{"formula": "KAuO2", "sg": "Cmcm", "case": "(100) face, 8.7 Å film", "xc": "r2SCAN+D4", "ionization potential (IP) [eV]": 3.71}
{"formula": "Ca2Au4AgAl3", "sg": "P-4m2", "case": "neutral point defect V_Ca, 30-atom cell, from the pure elements", "xc": "r²SCAN", "ΔEf [eV]": 3.20}
{"formula": "Y2CoMnO6", "sg": "P2_1/c", "case": "(010) face, 5.6 Å film", "xc": "r2SCAN+rVV10", "net spin moment [μ_B/atom]": 0.60}
{"formula": "L10 VIr", "sg": "P4/mmm", "case": "Si substituting for Ir, 1 in 16", "xc": "r²SCAN", "density of electronic states g(E) within roughly 0.4 eV on either side of the Fermi level [states/eV per atom]": 0.927}
{"formula": "CeMo2CSi2", "sg": "P4/mmm", "xc": "r²SCAN", "density of electronic states g(E) within roughly 0.4 eV on either side of the Fermi level [states/eV per atom]": 1.184}
{"formula": "W5Mo", "sg": "C2/m", "case": "(100) face, 14.2 Å film", "xc": "r²SCAN", "computed electronic band gap [eV]": 0.00}
{"formula": "Cu2C3S3", "sg": "P-1", "case": "Sn substituting for S (site 2 of 3), 1 in 12", "xc": "HSE", "density of electronic states g(E) within roughly 0.4 eV on either side of the Fermi level [states/eV per atom]": 0.138}
{"formula": "Fe6Co3Pt4Ni3", "sg": "Cmmm", "case": "Ag substituting for Co (next to 8 Fe and 4 Pt), 1 in 6", "xc": "r2SCAN+rVV10", "remark": "doubtful: it includes the strain energy of another functional's geometry", "substitution energy E_sub [eV]": 0.81}
{"formula": "Mn2Cr3AlS8", "sg": "R-3m", "case": "neutral point defect Al_Mn, 28-atom cell, from the pure elements", "xc": "MS-B86bl", "remark": "doubtful: it includes the strain energy of another functional's geometry", "ΔEf [eV]": 0.10}
{"formula": "Zn4SSe3", "sg": "Cm", "case": "neutral point defect V_S, 32-atom cell, from the pure elements", "xc": "r2SCAN+rVV10", "ΔEf [eV]": 4.15}
{"formula": "PtTeSe4", "sg": "P-1", "xc": "r2SCAN+rVV10", "VRH shear modulus G [GPa]": 16.50, "polycrystalline Young's modulus (Hill) [GPa]": 42.84, "isotropic Poisson ratio (VRH)": 0.298}
{"formula": "Y8GaAl2", "sg": "P-1", "case": "neutral point defect Y_i, 33-atom cell", "xc": "r²SCAN", "density of electronic states g(E) within roughly 0.4 eV on either side of the Fermi level [states/eV per atom]": 0.905}
{"formula": "HfFeB4", "sg": "Cmmm", "case": "neutral point defect V_B (site 3 of 3), 24-atom cell, from the pure elements", "xc": "r²SCAN", "ΔEf [eV]": 2.07}
{"formula": "Ge6SnSe8", "case": "nanosheet", "xc": "GGA-PBEsol", "electron affinity [eV]": 4.76}
{"formula": "Pt5Sn2", "sg": "P4/mmm", "case": "point defect Bi_Sn (12-fold site), 12.5% Bi", "xc": "DFT-LDA", "density of electronic states g(E) within roughly 0.4 eV on either side of the Fermi level [states/eV per atom]": 0.320}
{"formula": "SiC", "sg": "P4_2/mnm", "xc": "WC", "hole effective mass mh* harmonically averaged over directions [m_e]": 0.571, "measured": "SiC (4H, P63mc): hole mass 1 m_e (density-of-states)"}
{"formula": "M-type GdTaO4", "sg": "C2/c", "case": "point defect W_Gd, 1 in 4", "xc": "r²SCAN", "total spin moment per cell [Bohr magnetons]": 24, "maximum site-projected spin moment [Bohr magnetons]": 6.928}
{"formula": "Ti6SnSb2", "case": "film with its surfaces parallel to the (10-10) planes, about 12 Å thick (on the ordered crystal's own axes), with Ta for the outermost Ti", "xc": "r²SCAN", "E_vac − EF [eV]": 4.19}
{"formula": "Na4Al2Sc2Te3Se5", "sg": "Cm", "xc": "revTPSS", "effective mass of electrons [m_e]": 0.36}
{"formula": "SrScCuTe3", "sg": "Cmcm", "case": "(110) face, 4.0 Å film", "xc": "HSE", "ionization potential (IP) [eV]": 5.13}
{"formula": "Ba2TaN3", "sg": "C2/c", "case": "(001) face, 6.6 Å film", "xc": "HSE", "ionization potential (IP) [eV]": 3.94}
{"formula": "Sc2GeN", "sg": "R-3m", "case": "neutral point defect Ge_N, 28-atom cell", "xc": "GGA-PBEsol", "density of electronic states g(E) within roughly 0.4 eV on either side of the Fermi level [states/eV per atom]": 0.295}
{"formula": "Ba2AuSb", "sg": "P4/mmm", "case": "point defect Sr_Ba, 12.5% Sr", "xc": "r²SCAN", "lattice parameter along the a axis [Å]": 5.776, "lattice parameter c [Å]": 4.176, "⟨d⟩ from the doped site to its 8 NNs [Å]": 3.478, "ΔV/V (per-atom volumes) [%]": -1.701}
{"formula": "SrPt4ZnSb", "sg": "P-1", "case": "neutral point defect V_Zn, 42-atom cell", "xc": "r²SCAN", "mean outward displacement of first-shell atoms from the defect site [Å]": 0.064, "max. displacement of host atoms [Å]": 0.295}
{"formula": "Hf3Te2", "sg": "I4/mmm", "case": "nanosheet, 2 layers", "xc": "HSE06+D3(BJ)", "computed electronic band gap [eV]": 0.00}
{"formula": "BaRhTeO6", "sg": "P312", "case": "(11-20) face, 5.2 Å film", "xc": "HISS", "computed electronic band gap [eV]": 3.01}
{"formula": "IrAgCu2Al4", "sg": "P3m1", "case": "neutral point defect O_i, 32-atom cell", "xc": "r²SCAN", "max. displacement of host atoms [Å]": 1.978}
{"formula": "Sc4AsTe3", "sg": "Cmmm", "xc": "r²SCAN", "density of electronic states g(E) within roughly 0.4 eV on either side of the Fermi level [states/eV per atom]": 0.579}
{"formula": "CaYAgIn", "sg": "F-43m", "case": "neutral point defect Ag_Ca, 32-atom cell, from the pure elements", "xc": "r²SCAN", "ΔEf [eV]": 1.22}
{"formula": "AgHgSI", "sg": "P2_12_12_1", "xc": "GGA-PBEsol", "volume per atom [Å³/atom]": 28.3, "measured": "AgHgSI (Pmma): volume 29.06 Å³/atom (diffraction)"}
{"formula": "PtSn2V2Se10", "sg": "Cm", "case": "sheet, 2 layers", "xc": "rVV10", "remark": "not the ground state; doubtful", "net spin moment [μ_B/atom]": 0.04}
{"formula": "TiSi3C4", "sg": "P3m1", "xc": "MACE-MPA-0 (machine-learned potential)", "formation energy per atom [eV per atom]": -0.21}